Calculated properties

Task: estimate the RS-DDH result for HgBr<sub>3</sub> (C2, no. 5).
Answer: calculated lowest direct band-gap energy E<sub>dir</sub> 3.749 eV

Q: What does GFN1-xTB (tight binding) give for PbTi3O7 (P21/m) (+3% uniaxial strain along [010], other dimensions held)?
A: The calculated lowest direct band-gap energy E<sub>dir</sub> is 1.616 eV.

Q: What does r2SCAN give for ScO2 (C2/m) (-1.2% biaxial strain in the (001) plane)?
A: The calculated lowest direct band-gap energy E<sub>dir</sub> is 4.046 eV.

Q: What does HSE06 give for langasite-type La<sub>3</sub>Ga<sub>5</sub>SnO<sub>14</sub>?
A: The calculated lowest direct band-gap energy E<sub>dir</sub> is 5.303 eV.
Experiment gives it a band gap of 4.6 eV (langasite family).

Q: What does PBE0 give for Ba2La2O5 (P21/c) (+1.5% biaxial strain in the (001) plane)?
A: The calculated lowest direct band-gap energy E<sub>dir</sub> is 6.005 eV.

Task: estimate the HSE06 result for SiO<sub>2</sub> (P6<sub>3</sub>22, no. 182) ([0001] axis strained uniaxially by -1.6%).
Answer: calculated lowest direct band-gap energy E<sub>dir</sub> 7.326 eV, ΔE vs. the undeformed cell 3.160 meV per atom and tension-positive uniaxial stress -3.668 GPa
Experiment gives unstrained SiO2 (P42/mnm) an optical gap of 8.75 eV (single crystal, 290 K, optical absorption threshold).

Q: What does HSE06 give for Mg<sub>3</sub>Cd<sub>2</sub>HgSe<sub>6</sub> (P3m1, no. 156) (under 2 GPa)?
A: The calculated lowest direct band-gap energy E<sub>dir</sub> is 1.719 eV and the hole effective mass (harmonic mean over directions) is 0.400 mₑ.

Q: What does GW (G₀W₀@HSE06) give for Pb<sub>3</sub>ZnSSe<sub>3</sub> (Amm2, no. 38) (under 2 GPa)?
A: The calculated lowest direct band-gap energy E<sub>dir</sub> is 0.748 eV.

Task: estimate the HSE06 result for B<sub>10</sub>N<sub>8</sub>AsP (C222, no. 21).
Answer: calculated lowest direct band-gap energy E<sub>dir</sub> 1.609 eV

Q: What does vdW-DF-cx give for ordered ZnS<sub>0.25</sub>Te<sub>0.75</sub> (P3m1, no. 156)?
A: The calculated lowest direct band-gap energy E<sub>dir</sub> is 0.647 eV.

Task: estimate the HSE06 result for Mg<sub>2</sub>RuH<sub>6</sub> (Fm-3m, no. 225).
Answer: calculated lowest direct band-gap energy E<sub>dir</sub> 4.560 eV

Task: estimate the HSE06 result for PbCdSnSe<sub>3</sub> (Imm2, no. 44).
Answer: calculated lowest direct band-gap energy E<sub>dir</sub> 1.153 eV

Q: What does evGW0@r²SCAN give for Bi2CuAgO4 (P-6m2) (on the lattice of Y2CuAgO4)?
A: The calculated lowest direct band-gap energy E<sub>dir</sub> is 2.372 eV.

Q: What does HSE06 give for Cd<sub>5</sub>ZnS<sub>2</sub>Te<sub>4</sub> (Cm, no. 8) ((001) biaxial strain, ε = +3%)?
A: The calculated lowest direct band-gap energy E<sub>dir</sub> is 1.213 eV and the average in-plane normal stress (+ tensile, − compressive) is 2.329 GPa.

Task: estimate the DD-RSH-CAM result for CTe<sub>2</sub> (P4<sub>2</sub>/mnm, no. 136).
Answer: calculated lowest direct band-gap energy E<sub>dir</sub> 2.403 eV

Task: estimate the HSE06 result for BiNbO<sub>4</sub> (Cmc2<sub>1</sub>, no. 36) ((001) biaxial strain, ε = -0.75%).
Answer: calculated lowest direct band-gap energy E<sub>dir</sub> 4.009 eV, ΔE vs. the undeformed cell 1.345 meV per atom and average in-plane normal stress (+ tensile, − compressive) -1.865 GPa
As measured, BiNbO4 (P-1) has an optical gap of 3.36 eV (at an unstated temperature, by diffuse reflectance, on a polycrystal).